First-principles data

1. beta-gallium sesquioxide (space group C2/m, No. 12), (001)-plane biaxial strain: -3%: r2SCAN E_strain 20.55 meV per atom, ⟨σ∥⟩ (tension positive) -9.666 GPa
2. CaGa3 (space group Pm-3m, No. 221): LDA N(E) within ~0.2 eV of EF 0.407 states/eV per atom, average band velocity magnitude at EF 9.659 10⁵ m/s, polycrystalline shear modulus in the Voigt-Reuss-Hill approximation 41.33 GPa, Young's modulus (Voigt–Reuss–Hill average) 99.42 GPa, elastic stiffness constant C11 103.0 GPa, elastic stiffness constant C12 32.08 GPa
3. Rb2Cd2SSe2 (space group C2/m, No. 12): optB88-vdW formation energy from the elements -1.06 eV per atom
4. Hf3MnO (space group Pm-3m, No. 221): AM05 bulk modulus B 156 GPa
5. Mg2Cd5Te7 (space group Imm2, No. 44): PBEsol formation energy from the elements -0.51 eV per atom
6. Zr2S (space group P6_3/mmc, No. 194), uniaxially strained by -1.5% along [0001]: PET-OMAD-S (machine-learned potential) E_strain 2.169 meV per atom, tension-positive uniaxial stress -2.312 GPa
7. Zn3Hg3SeTe5 (space group Pmm2, No. 25): PBEsol mean atomic volume 30.1 Å³/atom
8. Ga2Al4N3As3 (space group Cm, No. 8), uniaxially strained by -0.8% along [100]: TM N(E) within ~0.4 eV of EF 0.066 states/eV per atom
9. Ba3PtO4 (space group I4/mmm, No. 139), (001)-plane biaxial strain: +0.5%: r2SCAN lattice strain perpendicular to the (001) planes -0.265 %
10. A15 Mo3Sn, -3% biaxial strain parallel to (001), zero out-of-plane strain: HSE06 N(E) within ~0.2 eV of EF 0.432 states/eV per atom, E_strain 58.42 meV per atom, ⟨σ∥⟩ (tension positive) -20.59 GPa
11. Mg2Hg2S3Se (space group R3m, No. 160), in the Mg2Cd2S3Se lattice: PBEsol wavenumber of the lowest-lying optical phonon at the Brillouin zone centre (negative if imaginary) 18.75 cm-1
12. γ-tungstia: B3LYP wavenumber of the lowest-lying optical phonon at the Brillouin zone centre (negative if imaginary) 35.38 cm-1
13. V2W2CN (space group I-4m2, No. 119): r2SCAN D_calc 12.10 g/cm^3, mean nearest-neighbor separation 2.045 Å, length of lattice vector a 4.198 Å, length of lattice vector c 7.722 Å, V-site bond length averaged over the 3 nearest neighbours 2.081 Å
14. CrAl4 (space group Im-3m, No. 229): MACE-MPA-0 (machine-learned potential) wavenumber of the lowest-lying optical phonon at the Brillouin zone centre (negative if imaginary) -92.13 cm-1
15. Cs3RbTe2 (space group P-4m2, No. 115), (001)-plane biaxial strain: -0.75%: PBEsol mean atomic volume 54.6 Å³/atom
16. Mg3CdO4 (space group Pmmm, No. 47): SCAN0 calculated electronic band gap 4.56 eV
17. stannite Cu2ZnSiTe4 (space group I-42m): LDA wavenumber of the lowest-lying optical phonon at the Brillouin zone centre (negative if imaginary) 49.20 cm-1
18. Mg4LaY (space group F-43m, No. 216), -4.5% biaxial strain parallel to (110), zero out-of-plane strain: HSE06 (remark: without LO-TO splitting) ω_max(Γ) 355 cm-1
19. zinc-blende aluminium arsenide (space group F-43m, No. 216), (111)-plane biaxial strain: +1%: MACE-MPA-0+D3(BJ) (machine-learned potential) mean atomic volume 23.0 Å³/atom; vs measured: unstrained AlAs (F-43m): volume = 22.67 Å³/atom (diffraction)
20. Zr2NbB6 (space group P6/mmm, No. 191): PBEsol N(E) within ~0.2 eV of EF 0.209 states/eV per atom, polycrystalline shear modulus in the Voigt-Reuss-Hill approximation 227.9 GPa, Young's modulus (Voigt–Reuss–Hill average) 532.0 GPa, elastic stiffness constant C11 585.3 GPa, elastic stiffness constant C12 78.89 GPa, elastic stiffness constant C13 160.0 GPa
21. AgCuZnGeTe4 (space group I-4, No. 82): PBEsol N(E) within ~0.2 eV of EF 0.122 states/eV per atom, polycrystalline shear modulus in the Voigt-Reuss-Hill approximation 19.22 GPa, Young's modulus (Voigt–Reuss–Hill average) 51.39 GPa, elastic stiffness constant C11 69.22 GPa, elastic stiffness constant C12 43.14 GPa, elastic stiffness constant C13 44.78 GPa
22. In2B3As2Sb3 (space group Imm2): SCAN+rVV10 formation energy from the elements 0.32 eV per atom
23. Ca3MgCu2 (space group P4/mmm, No. 123): HSE06 (remark: without LO-TO splitting) ω_max(Γ) 196 cm-1
24. NiCuTe (space group P4/nmm, No. 129): PBEsol wavenumber of the lowest-lying optical phonon at the Brillouin zone centre (negative if imaginary) 65.85 cm-1, phonon-induced electrical resistivity parallel to the basal plane at 300 K 24.44 μΩ cm, phonon-limited resistivity along the c axis at 300 K 24.45 μΩ cm, dimensionless electron–phonon coupling λel-ph 0.392, electronic mean free path ℓ at 300 K 5.169 nm
25. MoSnS2Se2 (space group P-6m2): r2SCAN+D3(BJ) calculated electronic band gap 0.00 eV
26. Mg2LaNbO6 (space group R3, No. 146): r2SCAN (remark: without LO-TO splitting) ω_max(Γ) 708 cm-1
27. CsRbLi3Br5 (space group Cm, No. 8): LDA formation energy from the elements -1.90 eV per atom
28. Ca2Hf3O8 (space group C2/m, No. 12): vdW-DF-cx (remark: doubtful: it includes the strain energy of another functional's geometry) formation energy from the elements -3.57 eV per atom
29. Pt2ZnGa2 (space group P-3m1): PET-OMat-S (machine-learned potential) mean atomic volume 16.8 Å³/atom
30. ZnTlAs3O6 (space group R3, No. 146): LDA calculated electronic band gap 2.46 eV
31. Sn3Ge8Pb (space group P3m1, No. 156), (11-20)-plane biaxial strain: -0.75%: MACE-MPA-0 (machine-learned potential) (remark: without LO-TO splitting) ω_max(Γ) 233 cm-1
32. ZnSc2O4 spinel: PBEsol static k value 16.9